r2SCAN+D4 gives Bi₂AuRb₂Cs₃ (#166) a theoretical max. energy gap near EF of 0.876 eV and a theoretical E_LUMO − E_HOMO of 0.876 eV.
B1WC predicts that the neutral V_Cd defect (next to 4 Te) in Cd₆STe₅ (#21) (24-atom supercell) (remark: doubtful) has a theoretical max. energy gap near EF of 0.845 eV, a net spin magnetic moment per cell of 2 Bohr magnetons and a largest local spin magnetic moment μ_spin of 0.308 Bohr magnetons.
M11 gives the neutral In_Sc defect in InScN₂ (#115) (32-atom supercell) a theoretical max. energy gap near EF of 7.377 eV and a theoretical E_LUMO − E_HOMO of 7.377 eV.
hybrid DFT (HSE06) predicts that Zn substituting for C in CuCNS (P63mc) (1 in 8) has a theoretical max. energy gap near EF of 1.550 eV, a theoretical E_LUMO − E_HOMO of 1.331 eV, a net spin magnetic moment per cell of 2 Bohr magnetons and a largest local spin magnetic moment μ_spin of 1.177 Bohr magnetons. Experiment gives undoped CuCNS (P63mc) a band gap of 3.6 eV.
hybrid DFT (HSE06) gives the O_N defect (next to 5 Al and 1 Ga) in Al₅Ga₂N₇ (#12) (doped with 14.3% oxygen) a theoretical max. energy gap near EF of 3.053 eV and a theoretical E_LUMO − E_HOMO of 0.000 eV.
DFT (PBEsol) predicts that the Ga_Pt defect in Pt₂Bi₂O₇ pyrochlore (1 of 8 replaced) has a theoretical max. energy gap near EF of 0.737 eV and a theoretical E_LUMO − E_HOMO of 0.000 eV.
r2SCAN+D3(BJ) predicts that the As_C defect in Y₂CBr₂ (#166) (1 of 7 replaced) has a theoretical max. energy gap near EF of 1.160 eV and a theoretical E_LUMO − E_HOMO of 0.000 eV.
hybrid DFT (HSE06) gives AlIn₃AsSb₃ (#25) a theoretical max. energy gap near EF of 0.425 eV and a theoretical E_LUMO − E_HOMO of 0.425 eV.